| Crystal | Space group | Case | Method | Remark | Result | experimental value |
|---|---|---|---|---|---|---|
| Sn₃TiS₈ | R3̄m, no. 166 | - | PET-OMat-S (machine-learned potential) | - | G_VRH 25.42 GPa; isotropic Young's modulus in the Voigt–Reuss–Hill (VRH) scheme 62.24 GPa; elastic stiffness constant C11 75.55 GPa; elastic stiffness constant C12 21.03 GPa; elastic stiffness constant C13 16.51 GPa; elastic stiffness constant C33 79.12 GPa | - |
| TiSnSe4 | P-3m1 | neutral Se vacancy (next to 3 Ti), 24-atom cell, from the pure elements | rev-vdW-DF2 | doubtful: it includes the strain energy of another functional's geometry | formation energy 2.5 eV | - |
| CrB-type SrSi(0 0 1) slab | - | 12.1 Å thick | PBE | - | average nearest-neighbor distance ⟨dNN⟩ 2.831 Å; slab thickness between the outermost nuclei 10.71 Å; minimum nearest-neighbour distance 2.391 Å | - |
| PtNi₇ | Fm3̄m, no. 225 | - | PBE | - | density of states N(E) averaged over approximately EF ± 0.4 eV 1.528 states/eV per atom; spin polarisation near the Fermi level -64.60 %; largest local spin magnetic moment μ_spin 0.802 μ_B | - |
| chalcopyrite GaAgTe₂ | - | Al_Ga, 1 of 8 replaced | LDA | doubtful: it includes the strain energy of another functional's geometry | energy of substitution -0.4 eV | - |
| Mo₂WS₆ | Cm, no. 8 | sheet, 2 ML | LDA | doubtful | conduction band minimum below the vacuum level 4.4 eV | - |
| AlB2-type YB₂ | - | S_B, 1 of 16 replaced | r²SCAN | - | unit-cell parameter a 3.305 Å; lattice parameter c 3.912 Å; ⟨dNN⟩ (dopant site, 3-fold coordination) 2.143 Å; change in average atomic volume 1.569 % | - |
| laitakarite (Bi₄Se₃) | R3̄m, no. 166 | - | HSE03 | - | calculated occupied-unoccupied gap 0.080 eV | - |
| WNbSi₄(1 0 0) slab | C2/m, no. 12 | 4.0 Å thick | PBE | - | density of states N(E) averaged over approximately EF ± 0.2 eV 0.871 states/eV per atom | - |
| TiCl₃ | - | Sn_Ti in a sheet, 25% Sn doping | PBE | - | total magnetization of the cell 2 μ_B; largest local spin magnetic moment μ_spin 0.694 μ_B | - |
| GeSi5 | Pmma | B substituting for Si (site 2 of 5), 1 in 40 | PBEsol | - | unit-cell parameter a 3.848 Å; unit cell dimension b 3.840 Å; lattice parameter c 16.38 Å; ⟨dNN⟩ (dopant site, 4-fold coordination) 2.094 Å; change in average atomic volume -1.851 % | - |
| Ga₆P₅As | Pmm2, no. 25 | V_P (q = 0) (site 1 of 3), relative to the pure elements, supercell of 24 atoms | SevenNet-l3i5 (machine-learned potential) | - | formation energy 2.6 eV | - |
| scheelite NbLaO₄(0 0 1) slab | - | 11.7 Å thick | rev-vdW-DF2 | - | calculated minimum vertical band gap 3.969 eV | bulk NbLaO4 (monoclinic fergusonite, C2/c): band gap = 4.35 eV (powder, UV-vis diffuse reflectance) |
| CdPt₂Sr₂ | Immm, no. 71 | - | PBE | - | V/N 26 Å³/atom | volume = 24.86 Å³/atom (293 K, diffraction) |
| VPtNi | Imm2 | (010) surface, 3.7 Å film | PBE | - | E_vac − EF 4.6 eV | - |
| Al₃PAs₂(1 0 0) slab | I4̄m2, no. 119 | 4.0 Å thick | RPBE | doubtful: it includes the strain energy of another functional's geometry | γ_surf 0.6 J m⁻² | - |
| Ga4Al4P3As5 | Pm | - | PBEsol | - | unit-cell parameter a 6.829 Å; unit cell dimension b 3.939 Å; lattice parameter c 12.96 Å | - |
| Ca3P2O8 | R-3m | - | MACE-MPA-0 (machine-learned potential) | - | V/N 12 Å³/atom | volume = 11.42 Å³/atom (diffraction) |
| In₃P₂Sb(1 0 0) slab | I4̄m2, no. 119 | 4.4 Å thick | PBEsol | - | conduction band minimum below the vacuum level 3.8 eV | - |
| ordered Ta₀.₅Nb₀.₅C(112̄0) slab | P6̄m2, no. 187 | 7.4 Å thick | BLYP | - | E_vac − EF 3.6 eV | - |
| Ga2SbBi | R3m | Te substituting for Bi, 25% Te | optB86b-vdW | - | density of states N(E) averaged over approximately EF ± 0.4 eV 0.182 states/eV per atom | - |
| Ga3Al4As7 | Cm | Mg substituting for Ga (site 2 of 3), 1 in 9 | PET-OMAD-S (machine-learned potential) | - | energy of substitution 0.3 eV | - |
| β-Sn₃N₄(0001) slab | - | 5.2 Å thick | SevenNet-0 (machine-learned potential) | - | γ_surf 1.4 J m⁻² | - |
| hexagonal diamond Si(112̄0) slab | - | slab thickness 7.6 Å, H-passivated | HSE06 | - | calculated E_gap 2.4 eV | bulk Si (4-layer polytype, P63/mmc): band gap = 1.2 eV (optical transmission) |